Calculated properties

CuNbO3 (C2/m) by r²SCAN -> average volume per atom 14.0 A^3/atom
Ca4SiTe2 (Cc) by r²SCAN -> magnetization M 0.00 μB/atom
SrZrN2 (P63/mmc) by r²SCAN -> lowest formation energy of an AB + BA antisite defect pair 2.67 eV
Cu3SbS3 (Pnma) by HSE06+D3 -> average volume per atom 17.3 A^3/atom [experiment: Cu3SbS3 (I-43m): volume 19.51 Å³/atom (diffraction)]